AgW3 in Cmmm, No. 65 / MACE-MPA-0 (machine-learned potential) / formation energy from the elements 0.33 eV per atom
NiAs-type magnesium telluride in P63/mmc, No. 194, under biaxial strain of +1% in the (10-10) plane / PBEsol / V/N 26.1 Å³/atom [expt.: unstrained MgTe (P63mc): volume = 32.42 Å³/atom (diffraction)]